DFT results

UNF2 (space group Cmcm) was studied in HSE, where its computed band gap equals 2.21 eV.
lithium mercury chloride (LiHgCl3) (space group I-4m2) (start: r²SCAN) was studied in GW (G0W0@r2SCAN), where its computed band gap equals 3.94 eV.
double perovskite Ba2YIrO6 was studied in r²SCAN, where its largest atomic moment equals 0.85 μB, its magnetisation equals 0.16 T, its size of the spin polarisation at Fermi level equals 100 % and its lead of parallel spins over the best other order equals 45.1 meV per magnetic atom.
sodium lithium erbium telluride (NaLiEr2Te4) (space group R-3m) was studied in r²SCAN (remark: 4f levels left out), where its computed least direct gap equals 2.45 eV.
Within r²SCAN, NaB2CN (space group Pmc21) is found to have a volume of 10.6 Å³ per atom.
Within r²SCAN, Sr2MnMoO6 (space group I4/mmm) is found to have a largest atomic moment of 3.53 μB, a magnetisation of 0.37 T, a size of the spin polarisation at Fermi level of 59 % and a lead of parallel spins over the best other order of 14 meV per magnetic atom. Measurements on Sr2MnMoO6 (P21/c) find an ordered moment of 4.17 μB (for Mn, 1.8 K, neutron powder diffraction).
Within r²SCAN, sodium copper phosphide (Na4CuP2) (space group R-3m) is found to have a volume of 23.8 Å³ per atom.
Within r2SCAN+rVV10, silver scandium aluminum selenide (Ag2ScAlSe4) (space group I-4) is found to have a volume of 25.8 Å³ per atom.
calcium iron oxide (Ca4FeO5) (space group C2/m) (element: Fe) was studied in PET-OMat, harmonic (on a structure that the potential relaxed and DFT didn't), where its lowest optical phonon at Γ (negative if imaginary) by a learned potential equals -151 cm⁻¹, its highest phonon at Γ without the LO shift by a learned potential equals 463 cm⁻¹, its lowest phonon among the waves that double the cell (negative if imaginary) by a learned potential equals -175 cm⁻¹, its most imaginary phonon (negative, or 0 if there is none) by a learned potential equals -175 cm⁻¹ and its top of the phonon spectrum by a learned potential equals 538 cm⁻¹.
dipotassium oxide (K2O) (space group Pnma) was studied in r²SCAN, where its formation energy equals -1.14 eV per atom. Experiment gives K2O (anti-fluorite, Fm-3m) a formation enthalpy of -86.4 kcal/mol, or -1.25 eV/atom (298 K).
Within r²SCAN, germanane (germanium monohydride) (space group P63mc) is found to have a formation energy of 0.10 eV per atom.
sodium manganese chromium fluoride (NaMnCrF6) (space group P42nm) was studied in a test of r2SCAN+U's magnetic order (no splitting calculated), where its mean altermagnetic splitting in HSE06 equals 0.000 eV.